First-principles data

V$_3$GeN (Cmcm), P = 2.5 GPa | GGA-PBEsol | volume per atom: 11.4 A^3/atom
Ni$_2$AlAs (Pmn2$_1$) | MACE-MPA-0 (machine-learned potential) | volume per atom: 13.5 A^3/atom
Cu$_4$GeSiSb$_4$ (Amm2) | GGA-PBE | volume per atom: 21.3 A^3/atom
Na$_2$Li$_3$F$_5$ (I4/mmm), +3% (001) biaxial strain | GGA-PBE | volume per atom: 11.1 A^3/atom
SnSi$_3$C$_2$Ge$_2$ (Pm), +0.8% (010) biaxial strain | GGA-PBEsol | volume per atom: 16.6 A^3/atom
Au (Fm-3m) | GGA-PBEsol | volume per atom: 17.0 A^3/atom; vs measured: volume = 16.88 Å³/atom (293 K, diffraction)
SnSSe (R3m) | DFT-LDA | volume per atom: 23.9 A^3/atom
MgGeN2 (R3m), -2% biaxial strain in the (0001) plane | DFT-LDA | volume per atom: 11.3 A^3/atom